Simulation summary

crystal	space group	system	method	result	measured
tetragonal Al3PtAu2	P4/mmm	-	DFT (r2SCAN)	near-Fermi-level density of states (DOS, window half-width ≈ 0.2 eV) 0.242 states/eV per atom	-
hexagonal Zr3O	P6322	-	MS1	atomic volume 18.0 Å³/atom	Zr3O (R-3c): volume 17.83 Å³/atom (diffraction)
monoclinic ordered GaSb0.25As0.75	Cm	ε_[001] = +1.5%, uniaxial	GFN1-xTB (tight binding)	atomic volume 25.5 Å³/atom	-
RbCsAg2Te2	P-3m1	-	TASK	direction-averaged hole mass m_h (harmonic mean) 0.235 mₑ	-
Al4SnSb2Se	I-42m	on the lattice of Ga4SnSb2Se	DFT (r2SCAN)	Debye temperature Θ_D from the average sound velocity 299.6 K	-
monoclinic MgNi2Cl6	C2/m	-	hybrid DFT (HSE06)	magnetization M 0.44 μ_B/atom	-
tetragonal RbNa2TcO4	I-4	-	PET-OMat-S (machine-learned potential)	atomic volume 17.6 Å³/atom	-
monoclinic TaCo5	C2/m	-	r2SCAN+rVV10	enthalpy of formation 0.00 eV per atom	-
monoclinic ordered Ba0.5Ca1.5ZnNAs	Pm	-	DFT (PBEsol)	atomic volume 20.8 Å³/atom	-
orthorhombic ordered Zr2ZnIn0.25Ga0.75	Immm	-1.5% biaxial strain parallel to (010)	DFT (r2SCAN)	d_max from Zr to its first coordination shell 3.117 Å; lattice strain perpendicular to the (010) planes 1.864 %	-
monoclinic ordered Ga0.375Al0.625P0.125As0.875	Pm	ε_[001] = -0.8%, uniaxial	hybrid DFT (HSE06)	computed bandgap 1.91 eV	-
tetragonal WOs2Ni	P4/mmm	-	MACE-MPA-0 (machine-learned potential)	B_0 342 GPa	-